Computed values

Calculations on LiVF6 (P-31c, no. 163) with r2SCAN+U+rVV10 yield a volume of 12.3 Å³/atom.
Calculations on zinc-blende GaAs (F-43m, no. 216) with r²SCAN yield a volume of 22.8 Å³/atom. Experiment gives it a volume of 22.59 Å³/atom (diffraction).
With r2SCAN+U, we obtain for CoThO3 (Pnma, no. 62) a formation energy of -2.97 eV/atom.
Calculations on NbB3O7 (Cm, no. 8) with r²SCAN yield a magnetic moment of 0.00 μB/atom.
With r2SCAN+rVV10, we obtain for ordered Hf0.25Ti0.75C (Pm-3m, no. 221) a density of 7.16 g/cm³, an energy above competing phases of 54 meV/atom, a cohesive energy of 7.52 eV/atom and a states at Fermi level of 0.11 per eV per atom.
With r²SCAN, we obtain for Ac6WO12 (R-3, no. 148) a calculated least direct gap of 3.49 eV.
With r2SCAN+rVV10, we obtain for ordered Hg0.8Cd0.2Te (I-4, no. 82) a shear modulus of 13 GPa and a Young's modulus of 36 GPa. Experiment gives Hg0.8Cd0.2Te (alloy, F-43m) a Young's modulus of 48.1 GPa (single crystal, (111) face, Bridgman-grown).
With r2SCAN+U, we obtain for CdMnO2 (R-3m, no. 166) a volume of 12.0 Å³/atom.
Calculations on SrZr(PO4)2 (P-1, no. 2) with r²SCAN yield a magnetic moment of 0.00 μB/atom.
With r2SCAN+rVV10, we obtain for KCuHfS3 (Cmcm) a formation energy of -1.49 eV/atom.
With r²SCAN, we obtain for ordered CaHf0.75Ti0.25O3 (R-3, no. 148) a density of 5.91 g/cm³, an energy above competing phases of 40 meV/atom and a cohesive energy of 6.87 eV/atom.
With GGA-PBEsol, we obtain for Zr4N5Te (P-3m1, no. 164) (rich: N) a surface energy of the lowest termination of the easiest face at the N-rich limit of 0.30 J/m² and a work function of the lowest termination of the easiest face at the N-rich limit of 5.26 eV.
Calculations on TiB3O6 (P63/m, no. 176) with r²SCAN yield a formation energy of -2.68 eV/atom.
Calculations on PdCu6Au5 (P4/mmm, no. 123) with r²SCAN yield a shear modulus of 25 GPa and a Young's modulus of 72 GPa.
Calculations on Bi4AuMo2ReO16 (P1, no. 1) with r²SCAN yield a formation energy of -1.60 eV/atom.
Calculations on Tm2GeO5 (Pnma, no. 62) with HSE (remark: 4f levels left out) yield a calculated band gap of 5.47 eV.
Calculations on ZnZr4N5 (Pmm2) with r2SCAN-L yield a formation energy of -1.41 eV/atom.
Calculations on BaCuO2 (Cmcm, no. 63) with r2SCAN+U+rVV10 yield a formation energy of -1.92 eV/atom.
With r2SCAN+rVV10, we obtain for Tl4WTeO12 (P321, no. 150) a shear modulus of 37 GPa and a Young's modulus of 101 GPa.
With r²SCAN, we obtain for the (10-11) surface of LuGa3 (P63/mmc) a work function of 4.16 eV.
With r2SCAN+rVV10, we obtain for MoSe2 (P31m, no. 157) a calculated least direct gap of 0.65 eV. When MoSe2 (P63/mmc) is measured, the smallest direct gap is 1.54 eV (spectroscopic ellipsometry).
Calculations on YBiO (P4/nmm) with r²SCAN yield a calculated band gap of 0.00 eV.
Calculations on TiTa4Re4Os(11-23) (R-3m, no. 166) with r²SCAN yield a work function of 4.35 eV.
With r2SCAN+rVV10, we obtain for Mg8MoCd8Sn15As31Se (P1, no. 1) a volume of 27.6 Å³/atom.
With HSE06 with spin-orbit coupling where it matters, over all directions, we obtain for SrNb6O16 (Amm2, no. 38) an electron effective mass of 0.79 m_e.
Calculations on NaFe2Ni (Cmcm, no. 63) with r²SCAN yield a density of 4.88 g/cm³, an energy above competing phases of 520 meV/atom, a cohesive energy of 3.30 eV/atom and a states at Fermi level of 0.53 per eV per atom.
Calculations on CaSc2Se4 (R-3m, no. 166) with r2SCAN+rVV10 yield a formation energy of -2.02 eV/atom.
With r²SCAN, we obtain for NiAl6TiO12 (R-3, no. 148) a bulk modulus of 242 GPa.
Calculations on SrYAgS3 (C2/m, no. 12) with r²SCAN yield a formation energy of -1.88 eV/atom.
Calculations on GaAl2Te3 (C2/m) with HSE yield a calculated least direct gap of 2.04 eV.
With r²SCAN, we obtain for Mo3Ni20B6 (C2/m, no. 12) a calculated band gap of 0.00 eV.
With a learned potential, on a structure that the potential relaxed and DFT didn't, we obtain for Ba3PdAu2Al9 (P4/nmm, no. 129) a volume by a learned potential, on a structure that it relaxed and DFT didn't of 22.29 Å³ per atom, a formation energy by a learned potential, on a structure that it relaxed and DFT didn't of -0.491 eV per atom and an energy above rivals by a learned potential, on a structure that it relaxed and DFT didn't of 23 meV per atom.